Computed values

hybrid DFT (HSE06) gives AgRh2S4 [Fd-3m] a calculated band gap of 0.00 eV.

DFT (r2SCAN) predicts that LaMnSi2 [Cmcm] has an atomic volume of 19.6 A^3/atom. In the lab, it shows a volume of 18.86 Å³/atom (293 K, diffraction).

r²SCAN0 gives Ba3P6O6N8 [P-3] a calculated band gap of 7.11 eV.

r²SCAN+rVV10 gives W2TeS3 [P3m1] a shear modulus of 41 GPa and a Young's modulus of 100 GPa.

r²SCAN+D4 predicts that IrVI6 [P-31m] has a bulk modulus B_0 of 12 GPa.

DFT (r2SCAN) gives ScMn2Ga5 [I4/mmm] a bulk modulus B_0 of 88 GPa.

DFT (r2SCAN) gives the (01-18) surface of Zr4PbC3 [R-3m] a γ_surf of 1.45 J/m2.

r²SCAN+rVV10 gives chalcopyrite MgGeAs2 (103) a γ_surf of 0.86 J/m2.

the RPA on formation and cohesion (on r²SCAN's orbitals) predicts that icosahedral boron arsenide (B6As) has a RPA atomization energy per atom of 5.41 eV per atom.

DFT (r2SCAN) gives Na4B2O5 [C2/c] a total magnetic moment per atom of 0.00 μB per atom.

r²SCANh predicts that SrV2O5 [Pmmn] has a r2SCANh band gap of 2.50 eV and a minimum direct gap minus fundamental gap from r2SCANh of 0.04 eV.

PBEsol+DMFT at 600 K predicts that SrFeTi(PO4)3 [R3c] has a relative spectral weight of the magnetic ions at the poorer edge of that gap of 0.00 %.